monoclinic HfZrTi2O8 [P2, No. 3], neutral titanium vacancy (V_Ti) (site 2 of 2), supercell size: 24 atoms; DFT (PBEsol) (remark: doubtful); total spin magnetic moment of the cell 2.004 μ_B
trigonal Au2CuSn3 [P-3m1, No. 164]; RPBE; N(E) within ~0.4 eV of EF 0.362 states/eV per atom
monoclinic Cd3SSe2 [Cm, No. 8], neutral cadmium vacancy (V_Cd) (site 4 of 6), 36-site supercell, all Δμ = 0 relative to the elemental phases; optB88-vdW (remark: doubtful: it includes the strain energy of another functional's geometry); E_form 3.16 eV
BiSbSTe2, neutral antimony-on-tellurium antisite defect (Sb_Te) (next to 1 Bi and 2 Sb) in a sheet, 20-site supercell, all Δμ = 0 relative to the elemental phases; DFT (PBEsol) (remark: doubtful); E_form 1.19 eV
trigonal GaAlP2 [P3m1, No. 156], (11-20) slab, film thickness 5.8 Å; DFT (r2SCAN); VBM depth below vacuum 5.97 eV
trigonal HfSTe [P3m1, No. 156], neutral sulfur vacancy (V_S), 27-site supercell, all Δμ = 0 relative to the elemental phases; DFT (LDA) (remark: doubtful: it includes the strain energy of another functional's geometry); E_form 4.29 eV
hexagonal boron nitride [P-6m2, No. 187], two-dimensional crystal, 1 layer thick; HSE06@PBE; calculated bandgap 5.63 eV [observed: BN (P-6m2): optical gap 5.83 eV (film, 1 layer, UV-vis absorption)]
rutile HfO2 [P42/mnm], (001) surface, 19.4 Å film; HSE06@PBE; calculated smallest valence-to-conduction band gap at the same k-point 5.253 eV [observed: bulk HfO2 (phase not stated): smallest direct gap 5.9 eV]
fluorite-type CoSi2 [Fm-3m], (111) surface, 18.6 Å film; WC; N(E) within ~0.2 eV of EF 0.489 states/eV per atom
rhombohedral ScSbSeTe2 [R3m, No. 160], two-dimensional crystal, 1 layer thick; vdW-DF-C09 (remark: doubtful); VBM depth below vacuum 4.37 eV
HfPtSe2Te2, neutral Te vacancy (next to 1 Hf and 2 Pt) in a sheet, 36-atom cell; DFT (PBEsol); vertical height h between the lowest and highest atoms 3.670 angstrom; mean radial displacement of the defect's first coordination shell (positive outward) -0.077 angstrom; largest displacement of a host atom 0.648 angstrom
InGaZnO4 [R3m], neutral O vacancy (next to 3 In and 1 Zn), 28-atom cell, from the pure elements; SevenNet-0+D3(BJ) (machine-learned potential); E_form 4.76 eV
TiReSi [P-62m], (10-10) surface, 7.8 Å film; DFT (r2SCAN); workfunction 4.57 eV
Ni3Sn4 [C2/m], (110) surface, 11.4 Å film; optB88-vdW; N(E) within ~0.2 eV of EF 0.668 states/eV per atom
trigonal HfZrCN [P3m1, No. 156], neutral hafnium vacancy (V_Hf), 36-site supercell, all Δμ = 0 relative to the elemental phases; DFT (r2SCAN); E_form 6.35 eV
orthorhombic TaTiGe2Si2 [F222, No. 22]; DFT (PBE); calculated bandgap 0.00 eV